Simulation summary

We ran r2SCAN on Mg$_2$PbO$_4$ [Fd$\bar{3}$m] and found that its ΔH$_f$ is -2.13 eV atom⁻¹.

When Rb4SiCN4 [C2/m] is calculated with PBEsol, the ΔH$_f$ is -0.28 eV atom⁻¹.

When TaNbAs$_2$ [Imm2] is calculated with optPBE-vdW, the ΔH$_f$ is -0.56 eV atom⁻¹.

When NaGeH3 [P21/m] is calculated with PET-MAD-S 1.6 (machine-learned potential), the ΔH$_f$ is -0.05 eV atom⁻¹.

When Sn4SSeTe2 [#160] is calculated with r²SCAN+rVV10+SOC, the ΔH$_f$ is -0.35 eV atom⁻¹.

When Hf$_2$RuTiO$_8$ [Cmmm] is calculated with HSE06, the ΔH$_f$ is -2.90 eV atom⁻¹.

When Ge$_2$AlTaO$_6$ [R$\bar{3}$m] is calculated with HSE06, the ΔH$_f$ is -2.05 eV atom⁻¹.

We ran PBEsol on Zr$_3$Nb$_3$SiAs$_2$ [P$\bar{6}$2m] and found that its ΔH$_f$ is -0.82 eV atom⁻¹.

When BaCd$_2$O$_3$ [P$\bar{3}$m1] is calculated with RPA@r²SCAN, the ΔH$_f$ is -1.69 eV atom⁻¹.

We ran vdW-DF3-opt2 on RbBiSTe [R3m] (remark: doubtful: it includes the strain energy of another functional's geometry) and found that its ΔH$_f$ is -0.76 eV atom⁻¹.

When Zn$_3$CdSn$_8$ [Pm$\bar{3}$m] is calculated with HSE06, the ΔH$_f$ is 0.14 eV atom⁻¹.

When TaW2N3 [Cm] is calculated with r²SCAN+D3(BJ), the ΔH$_f$ is -0.61 eV atom⁻¹.

We ran PBEsol on Mg$_2$HgZn$_3$Se$_6$ [P3m1] and found that its ΔH$_f$ is -0.75 eV atom⁻¹.

When YScPd$_2$ [Fm$\bar{3}$m] is calculated with PET-OMat-S (machine-learned potential), the ΔH$_f$ is -0.86 eV atom⁻¹.

When YHfPt$_4$Zn$_2$ [P$\bar{6}$m2] is calculated with HSE06 (remark: doubtful: it includes the strain energy of another functional's geometry), the ΔH$_f$ is -1.06 eV atom⁻¹.

We ran optB88-vdW on Ag$_3$Sb [Pmmn] (remark: doubtful: it includes the strain energy of another functional's geometry) and found that its ΔH$_f$ is 0.09 eV atom⁻¹. Measurements on it find a formation enthalpy of -0.5199 kJ/mol (powder).

We ran SCAN+rVV10 on Cs$_2$MnCl$_5$Br [I4mm] (remark: doubtful: it includes the strain energy of another functional's geometry) and found that its ΔH$_f$ is -1.78 eV atom⁻¹.

When CuAl$_6$Ge$_2$ [P$\bar{6}$2m] is calculated with PBEsol, the ΔH$_f$ is -0.01 eV atom⁻¹.

We ran BEEF-vdW on Na$_2$MoOF$_5$ [I4mm] and found that its ΔH$_f$ is -2.61 eV atom⁻¹.

We ran PBEsol on HfTiMoCo [P4mm] and found that its ΔH$_f$ is -0.22 eV atom⁻¹.

We ran PBEsol on TiRhPtIn [I$\bar{4}$m2] and found that its ΔH$_f$ is -0.72 eV atom⁻¹.

We ran MACE-MPA-0 (machine-learned potential) on LaYSc2Ge2O10 [C2] and found that its ΔH$_f$ is -3.02 eV atom⁻¹.

We ran PBEsol on cubic spinel Zn$_2$GeO$_4$ [Fd$\bar{3}$m] and found that its ΔH$_f$ is -1.56 eV atom⁻¹.

We ran HSE06 on Ti2Al [I4/mmm] and found that its ΔH$_f$ is -0.31 eV atom⁻¹.